- indium gold aluminum arsenide (In3Au3AlAs7) (R3m, No. 160): PBEsol atomic volume 25 A^3/atom
- Hg4SSeTe2 (R3m, No. 160): LDA atomic volume 31 A^3/atom
- intermetallic LaAuSn (P63mc, No. 186), (0001) in-plane biaxial strain of +1%: r²SCAN+D3(BJ) atomic volume 26 A^3/atom
- CdSiPAs (I212121): PBEsol atomic volume 22 A^3/atom
- Ca2AsH (P-3m1, No. 164): HSE06 atomic volume 26 A^3/atom
- Z-phase TaCrN (P4/nmm), +0.75% biaxial strain in the (001) plane: HSE06 atomic volume 11 A^3/atom
- BiAgFr2Br2Cl4 (I4/mmm, No. 139): PBEsol atomic volume 32 A^3/atom
- magnesium cadmium mercury selenide (MgCdHg2Se4) (Pm, No. 6): r2SCAN atomic volume 29 A^3/atom
- intermetallic BaAu2 (P6/mmm, No. 191): MS-B86bl atomic volume 29 A^3/atom [experimental value: volume 27.44 Å³/atom (diffraction)]
- Mg4GeSe5 (I4/m, No. 87): LDA atomic volume 20 A^3/atom
- CGeSi6 (R3m, No. 160): PET-MAD-S 1.6 (machine-learned potential) atomic volume 18 A^3/atom
- ordered Cs0.5Rb1.5Te (P-4m2, No. 115): B3PW91 atomic volume 55 A^3/atom
- CuAu-I-type PdMn, +3% uniaxial deformation along [001]: HSEsol atomic volume 15 A^3/atom [experimental value: unstrained PdMn (P4/mmm): volume 14.84 Å³/atom (diffraction)]
- barium metaniobate (P4/mmm, No. 123): PBEsol atomic volume 14 A^3/atom [experimental value: BaNb2O6 (P21/c): volume 13.86 Å³/atom (diffraction)]
- intermetallic LaPd2Al (Pmmn, No. 59): r2SCAN atomic volume 21 A^3/atom
- NaAlH2 (Cmcm): PET-OMat-S (machine-learned potential) atomic volume 16 A^3/atom
- LiAg3I4 (I-42m): PBEsol+D3 atomic volume 33 A^3/atom
- Ba4N2HI (R-3m, No. 166): PET-MAD-S 1.6 (machine-learned potential) atomic volume 28 A^3/atom
- intermetallic Au3Al (P-6m2, No. 187): HISS atomic volume 17 A^3/atom
- TaNb (Cmmm): PBEsol atomic volume 18 A^3/atom
- Sc2HfN2 (R-3m): r²SCAN+rVV10+SOC atomic volume 14 A^3/atom
- intermetallic HfZr2 (P-6m2, No. 187): MACE-MPA-0 (machine-learned potential) atomic volume 23 A^3/atom
- indium bismuth sulfide (InBiS2) (C2/m, No. 12): LDA atomic volume 25 A^3/atom
- GaIn4P3As2 (Imm2, No. 44): PBEsol atomic volume 25 A^3/atom
- B20 cobalt monosilicide, +1.2% uniaxial deformation along [110]: GFN1-xTB (tight binding) atomic volume 12 A^3/atom
- Al3NPAs (P3m1, No. 156), +2% uniaxial deformation along [1-100]: vdW-DF2 atomic volume 19 A^3/atom
- Ga2In2PSb3 (P3m1, No. 156), +0.8% uniaxial deformation along [0001]: r2SCAN atomic volume 30 A^3/atom
- Mg2Rb2AsSb (P4mm, No. 99): r2SCAN atomic volume 31 A^3/atom
- HfMo2SiC4 (P3m1): SevenNet-l3i5 (machine-learned potential) (remark: doubtful: it relaxed to a cell whose proportions differ from the given one's by over 8%) atomic volume 13 A^3/atom
- intermetallic TiWPtAl3 (Amm2, No. 38): PBEsol atomic volume 15 A^3/atom
- Ag2ScGaSSe3 (P1): PBEsol atomic volume 24 A^3/atom
- Sr2ScO4 (I4/mmm): rMS-RPBEl atomic volume 16 A^3/atom